| Crystal | Symmetry | Theory | Remark | Static dielectric constant | experiment |
|---|---|---|---|---|---|
| gadolinium copper oxide | I4/mmm | r2SCAN+rVV10, with PBEsol+U's ε∞ | - | 19 | static permittivity 13.5 (single crystal, in the basal plane, 300 K, infrared reflectance) |
| BaEr2ZnO5 | Pnma | revPBE | - | 24 | static permittivity 16.3 (ceramic, at 9.9 GHz) |
| BaGa2Si2O8 | C2/c | PBE0 | - | 8 | BaGa2Si2O8 (phase not stated): static permittivity 7.6 (ceramic, at microwave frequency) |
| Ba2CoWO6 | Fm-3m | PBEsol+U | on the crystal relaxed again in that | 21 | Ba(Co0.5W0.5)O3 (alloy, Fm-3m): static permittivity 19 (ceramic, microwave frequency) |
| inverse spinel copper(II) ferrite | Imma | r2SCAN+rVV10, with HSE06's ε∞ | - | 18 | CuFe2O4 (phase not stated): static permittivity 9.24 (polycrystal, real part at 4.55 GHz) |
| BeAlSiO4(OH) | P21/c | RPBE | - | 7 | static permittivity 6.64 (a mean over directions, by parallel-plate capacitance, on a single crystal) |
| ceria (cerium(IV) oxide) | Fm-3m | r2SCAN+D3 | - | 28 | static permittivity 23 (microwave dielectric resonator) |
| corundum-type Mg4Ta2O9 | - | r2SCAN meta-GGA | - | 12 | static permittivity 14 (ceramic, at microwave frequency) |
| double perovskite lanthanum magnesium titanate | - | B3LYP | - | 33 | static permittivity 27 (ceramic, microwave frequency, sol-gel) |
| NaBa4Sb3O12 | Im-3m | DFT (PBEsol) | - | 27 | static permittivity 14.8 (cubic, at 1 MHz) |
| chalcopyrite AGS | I-42d | PBE0 | - | 8 | static permittivity 8.41 (average over crystal directions) |
| B2 caesium chloride | - | BLYP | - | 13 | static permittivity 7.2 (table mostly at 300 K) |
| cubic double perovskite strontium aluminum niobate | - | HSE06 hybrid DFT | - | 27 | static permittivity 25 (ceramic, microwave frequency) |
| rock salt silver(I) bromide | - | r2SCANh | - | 12 | static permittivity 12.2 (293 K) |
| gallium(III) arsenide | - | r2SCAN meta-GGA | - | 14 | static permittivity 13 (zincblende) |
| ordered chalcopyrite zinc tin diphosphide | - | r2SCAN meta-GGA | - | 13 | static permittivity 10 (chalcopyrite, 300 K) |
| HoFeO3 | Pnma | PBE0 | - | 26 | - |
| indium monoiodide | Cmcm | DFT (PBEsol) | - | 41 | static permittivity 25.7 |
| wolframite-type magnesium tungsten oxide | P2/c | HSEsol | - | 13 | static permittivity 18 (298 K, eps11 component, 5-500 kHz) |
| cubic boron monoarsenide | - | DFT-LDA | - | 10 | - |
| zinc-blende ZnS | F-43m | revPBE | - | 10 | static permittivity 8.9 (300 K, oscillator fit to infrared reflectivity) |
| Ca3ZrSi2O9 | P21/c | RPBE | - | 14 | static permittivity 10.6 (ceramic, at microwave frequency) |
| Li2SO4·H2O | P21 | B3LYP | - | 5 | static permittivity 10.3 (298 K, component eps22) |
| B1 lithium chloride | - | DFT (PBEsol) | - | 12 | static permittivity 11.05 (NaCl type) |
| beta-Bi2Mo2O9 | - | r2SCAN+rVV10 | - | 31 | static permittivity 38 (ceramic, at microwave frequency) |
| BaHo2ZnO5 | Pnma | BLYP | - | 25 | static permittivity 17.2 (ceramic, at 9.8 GHz) |
| rhombohedral potassium iodate | - | r2SCAN+D4 | - | 9 | KIO3 (P1): static permittivity 16.9 (at 2 MHz) |
| cubic barium difluoride | - | HSE06 hybrid DFT | - | 8 | static permittivity 7.3 (at 2 MHz) |
| Bi4Si3O12 | I-43d | r2SCAN+D4 | - | 16 | static permittivity 13.7 (single crystal, dielectric measurement versus frequency) |
| rock-salt RbF | Fm-3m | HSE06 hybrid DFT | - | 7 | static permittivity 6.48 (290 K) |
| cryolite (trisodium hexafluoroaluminate) | - | RPBE | - | 8 | static permittivity 6 (bulk value) |
| Ba3V4O13 | C2/c | r2SCANh | - | 10 | static permittivity 9.6 (polycrystal, microwave dielectric measurement) |